First-principles data

[r2SCAN+rVV10] Y3Ni3Sb4 (I-43d, #220): magnetic moment = 0.00 μB/atom
[r2SCAN meta-GGA] HfZr3N4 (Pm-3m): magnetic moment = 0.00 μB/atom
[GGA-PBEsol] ZrMoN (P4/nmm, #129): magnetic moment = 0.00 μB/atom
[DFT-LDA] BaIn2Bi (Cmcm, #63): magnetic moment = 0.00 μB/atom
[HSE06 hybrid DFT] alpha-magnesium pyrovanadate: magnetic moment = 0.00 μB/atom
[r2SCAN+rVV10] LiAcBi (P4/nmm, #129): magnetic moment = 0.00 μB/atom
[r2SCAN meta-GGA] full-Heusler Co2MnGe: magnetic moment = 1.25 μB/atom [experiment: saturation moment per atom 1.245 μB (5 K, SQUID magnetometry)]
[r2SCAN+U] wurtzite-stannite Cu2MgSiS4: magnetic moment = 0.00 μB/atom
[r2SCAN meta-GGA] Sr7Pb3N2 (Pmna, #53): magnetic moment = 0.00 μB/atom
[r2SCAN meta-GGA] BaPdSb2 (Cmcm, #63): magnetic moment = 0.00 μB/atom
[r2SCAN meta-GGA] MgFeC2 (Amm2, #38): magnetic moment = 0.00 μB/atom
[r2SCAN meta-GGA] Rb2GeS3 (C2/m): magnetic moment = 0.00 μB/atom